Calculated properties

Calculations on the (0001) surface plane of TaRh3 (P63/mmc) (thickness t = 8.8 Å) with PET-MAD-S 1.6 (machine-learned potential) yield a surface energy of 2.6 J/m2.
With PBEsol+DMFT, we obtain for a (001) film of MnSi2 (about 15 Å thick) a largest long-lived d-shell local moment in the paramagnetic state of 0.888 Bohr magnetons, a largest instantaneous d-shell moment m_inst of 2.001 Bohr magnetons and a quasiparticle mass enhancement 1/Z of 2.503.
Calculations on Rh3Cu (I4/mmm) with PBEsol (remark: without LO-TO splitting) yield a highest optical phonon frequency at Γ of 236 cm-1.
Calculations on ZnCdGe2P2As2 (C2) with PBEsol yield a mean atomic volume of 22 Å³ per atom.
Calculations on the (010) surface of Tl3Cd2I7 (Pbam) (14.7 Å film) with LDA (remark: doubtful: it includes the strain energy of another functional's geometry) yield a surface energy of 0.2 J/m2.
With r2SCAN, we obtain for a neutral F monovacancy (site 1 of 3) in AgCu4F8 (C2/m) (26-atom supercell) a total spin magnetic moment of the cell of 4.998 Bohr magnetons and a largest on-site spin moment of 0.751 Bohr magnetons.
Calculations on F substituting for S in Cu3AsS4 (P-43m) (1 in 16) with SevenNet-l3i5 (machine-learned potential) yield a ΔE_sub of -2.1 eV.
Calculations on S substituting for Te in CsLaTe2 (R-3m) (1 in 14) with PBEsol yield a ΔE_sub of -0.8 eV.
With rev-vdW-DF2, we obtain for Ga8Te5S3 (Pm) an effective mass of electrons of 0.13 m_0.
Calculations on Mn4Co3 (R-3) with PBEsol (remark: doubtful) yield a density of states within about 0.4 eV of the Fermi energy of 0.845 states/eV per atom, a spin polarisation of the electronic states near the Fermi level of 58.76 % and a largest on-site spin moment of 2.727 Bohr magnetons.
Calculations on a sheet of Sn2TeS6 (P-31m) (2 layers) with LDA yield an ionization energy of 6.2 eV.
Calculations on Nb on the Si site in disilicon dinitride oxide (Cmc21) (1 out of 16) with HISS (remark: doubtful: differences from other cells or methods may come from unequal k-meshes, smearings or other settings) yield a largest on-site spin moment of 0.498 Bohr magnetons.
Calculations on Ni3Pd3AgBi (Amm2) with r2SCAN yield a net spin moment of 0.2 μB/atom.
Calculations on gamma′-trinickel aluminide with WC yield a density of states within about 0.4 eV of the Fermi energy of 0.946 states/eV per atom, a spin polarisation of the electronic states near the Fermi level of -28.23 % and a largest on-site spin moment of 0.255 Bohr magnetons. In experiments on it, the ordered moment is 0.075 μB (cubic Cu3Au type (L1_2), for Ni, magnetisation).
With HSE06+D3, we obtain for a freestanding sheet of SiAsS (P-1) (layer number N = 1) an ionization energy of 6.1 eV.
With r2SCAN+rVV10, we obtain for A15 Mo3Al a density of states within about 0.4 eV of the Fermi energy of 0.421 states/eV per atom.
With SOGGA, we obtain for the (11-20) surface plane of FeIr2Pd (R3m) (thickness t = 8.1 Å) a work function Φ of 4.7 eV.
Calculations on the (11-20) surface plane of Ti3Ru4Zn (R-3m) (thickness t = 6.4 Å) with HSE06 yield a work function Φ of 4.6 eV.
With r2SCAN+rVV10, we obtain for a neutral Sn interstitial in Pb3SnS4 (R-3m) (32-atom cell, from the pure elements) (remark: doubtful: it includes the strain energy of another functional's geometry) a defect formation enthalpy ΔHf of 2.7 eV.
With r2SCAN, we obtain for the (100) surface of Cu2InAlS4 (I-42m) (5.4 Å film) an E_vac − E_CBM of 3.8 eV.
Calculations on BaIr2BAs (I4mm) with PET-OMAD-S (machine-learned potential) (remark: without LO-TO splitting) yield a highest optical phonon frequency at Γ of 514 cm-1.
Calculations on a neutral O vacancy (site 2 of 3) in BaGeAs2O8 (C2/m) (36-atom cell, from the pure elements) with PBEsol (remark: doubtful: two programs disagree under PBEsol) yield a defect formation enthalpy ΔHf of 2.1 eV.
With rMS-RPBEl, we obtain for CoHfF6 (R-3) a largest on-site spin moment of 2.780 Bohr magnetons.
Calculations on RuSn (Pm-3m) with PBEsol yield an enthalpy of formation of -0.1 eV per atom.
Calculations on the (11-20) surface of CoPt2Ni (R-3m) (12.0 Å film) with r2SCAN yield a net spin moment of 0.9 μB/atom.
Calculations on the (10-10) surface plane of Y6Ga2Al (P-62m) (thickness t = 13.5 Å) with LDA (remark: doubtful: it includes the strain energy of another functional's geometry) yield a surface energy of 1.1 J/m2.
With HSE12, we obtain for the (101) surface plane of ScTiAg4 (P4/mmm) (thickness t = 12.8 Å) a calculated bandgap energy of 0.0 eV.
With LDA (VWN), we obtain for Ti substituting for Nb in NbAu2 (P6/mmm) (1 in 9) a density of states within about 0.4 eV of the Fermi energy of 0.372 states/eV per atom.
With N12, we obtain for La2IrPd (P21/m) (remark: doubtful: it includes the strain energy of another functional's geometry) an enthalpy of formation of -0.7 eV per atom.
Calculations on the (010) surface plane of LaZn2GaGe (Imm2) (thickness t = 4.3 Å) with LDA (remark: doubtful: it includes the strain energy of another functional's geometry) yield a surface energy of 1.2 J/m2.
Calculations on MgSc6Sn (P-6m2) with r2SCAN yield a density of states within about 0.4 eV of the Fermi energy of 1.329 states/eV per atom, a Hill shear modulus of 36.74 GPa, a VRH Young's modulus of 91.66 GPa, an elastic stiffness coefficient c11 of 103.4 GPa, an elastic stiffness coefficient c12 of 43.58 GPa and an elastic stiffness coefficient c13 of 33.47 GPa.
With optPBE-vdW, we obtain for the (111) surface plane of Zr6In2N (Fm-3m) (thickness t = 10.3 Å) a work function Φ of 4.2 eV.